crystal; symmetry; system; theory; remark; cell volume per atom [A^3/atom]; experiment
GaPtV; P63/mmc; -; optB88-vdW; "not the ground state; doubtful"; 15; -
NiAs-type barium monoxide; -; +2% biaxial strain in the (10-10) plane; r2SCAN; -; 21; -
GaB2P3; P3m1; at 4 GPa; LAK; -; 14; -
Rb2ZrClI2Br3; Fmm2; -; B3PW91; -; 40; -
CsRbV2N4; F-43m; -2% uniaxial strain along [110]; HSE06; -; 17; -
BaPdAgZn; R3m; -; WC; -; 24; -
Cu2SiS3; Cmc21; -; WC; -; 17; -
MgK2H4; I4/mmm; -; HSE06; -; 16; volume 15.82 Å³/atom (diffraction)
LaInSe2; R3m; -; HSE06; -; 32; -
Ba3GeO; Pm-3m; -; CAM-B3LYP; -; 32; -
LaBrI2; Cmcm; +3% biaxial strain in the (010) plane; optB88-vdW; -; 39; -
ZnTe; P3m1; -; PBEsol; -; 28; ZnTe (F-43m): volume 28.08 Å³/atom (diffraction)
Nb3ZrC4; I4/mmm; -; PBEsol; -; 11; -
Al6Ga3ZrHf2; Fmmm; -; rMS-RPBEl; -; 17; -
Al5PtCu4; P4/mmm; -; r2SCAN; -; 13; -
Sn8AuAg; C222; -; r2SCAN; -; 26; -